- Ba2PdAu [#225], (211) surface: r²SCAN workfunction 2.20 eV
- potassium tetraiodozincate [#11]: r²SCAN+rVV10 theoretical density 3.87 g cm⁻³, energy relative to competing phases -10 meV atom⁻¹, cohesive energy 2.60 eV atom⁻¹
- LaLuTe3 [#70]: r²SCAN+rVV10 theoretical density 6.42 g cm⁻³, energy relative to competing phases 82 meV atom⁻¹, cohesive energy 4.91 eV atom⁻¹
- YAuTe [#216], (331) surface: r²SCAN+rVV10 E_surf 0.56 J/m^2
- thorium nitride iodide [#129], (001) surface: r²SCAN+rVV10 E_vac − E_VBM (semilocal DFT) 6.18 eV, depth of the conduction band minimum below the vacuum level in semilocal DFT 3.14 eV
- threefold vacancy beside Nb and Sr in HfO2 at Δμ(O) = −2 eV: our DFT code (r²SCAN, Freysoldt) effective Hubbard U of the defect 0.527 eV, binding energy 2.25 eV
- CuZnTe2 [#26], (010) surface: GGA-PBE E_surf 0.26 J/m^2
- NiCu2Be3 [P-3m1]: r²SCAN calculated Eg 0.00 eV
- rubidium cadmium chloride [#62]: r²SCAN formation energy -1.77 eV atom⁻¹ [lab value: formation enthalpy = -856.3 kJ/mol, or -1.775 eV per atom (by solution calorimetry)]
- sodium fluoride [#221], (221) surface: r²SCAN E_surf 0.54 J/m^2
- WSe2 doped to 10^17.1 cm⁻³ with niobium, grown at 600 °C in 10^−3.5 bar of hydrogen with the anion chemical potential a fraction 0.3 of the way from the anion-poor to the anion-rich limit, and subsequently annealed at 425 °C: VASP (PBEsol) log₁₀ of the valence-band hole concentration in cm⁻³ 17.02, acceptor depth 0.0789 eV, log10 of the solubility limit in cm⁻³ 20.92, supersaturation Δμ -1.19 eV
- monoclinic Ba2BiSbO6, species: O2: r²SCAN O2 release energy 4.97 eV per molecule, first-step weight loss due to O2 release 3.4 %
- KCuSc2Te4 [#10], element: Cu, temperature: 600, vacancies: 0: PET-MAD corrected by r²SCAN+rVV10, by classical dynamics log Dtr (or upper bound) for Cu in the ideal lattice at T = 600 K -5.23 log₁₀ of cm²/s, log₁₀ Cu-ion conductivity (or upper bound) of the defect-free crystal at 600 K from MD with a DFT-corrected potential -1.04 S/cm
- niobium oxide diiodide [#5]: HSE06+D3 net spin moment 0.00 Bohr magnetons per atom
- MgBeSe2 [#122]: r²SCAN+rVV10 theoretical density 3.76 g cm⁻³, energy relative to competing phases 53 meV atom⁻¹, cohesive energy 3.93 eV atom⁻¹
- NdRh4B4 [#137]: r²SCAN formation energy -0.60 eV atom⁻¹
- indium arsenate [#63]: r²SCAN+rVV10 formation energy -1.64 eV atom⁻¹ [lab value: InAsO4 (phase not stated): formation enthalpy = -233.8 kcal/mol, or -1.69 eV/atom (298 K)]
- PbGeS2 [#4], (10-2) surface: r²SCAN+rVV10 E_surf 0.40 J/m^2
- Mn3TlC [#221]: r²SCAN cell volume per atom 14.4 Å3/atom
- Mo5Si2N8 [P-6m2]: r²SCAN cell volume per atom 10.6 Å3/atom
- Sr3Ir4Sn4 [I-43m]: GGA-PBE theoretical density 9.17 g cm⁻³, energy relative to competing phases -31 meV atom⁻¹, cohesive energy 4.75 eV atom⁻¹, DOS(EF) 0.73 per eV per atom
- GaP on Si at +1% strain, cation first: our DFT code (r²SCAN) (remark: positive if it keeps its carrier in the second material) valence-band offset ΔEv 0.737 eV, conduction band edge discontinuity at the interface 0.348 eV
- 1000 °C-grown ZnTe + 35% CdTe alloy (anion share 0.55, As dopant at 10^20.2 atoms/cm³): VASP (PBEsol with hybrid band edges) log₁₀ of the valence-band hole concentration in cm⁻³ 19.64, acceptor depth 0.0577 eV, log10 of the compensating charge concentration in cm⁻³ 19.78, supersaturation Δμ 0.467 eV
- niobium-doped MoS2 with a dopant concentration of 10^19.5 cm⁻³, grown at 1100 °C and anion share 0.85: our DFT code (r²SCAN) (remark: an upper limit) log10 of the compensating charge concentration in cm⁻³ 12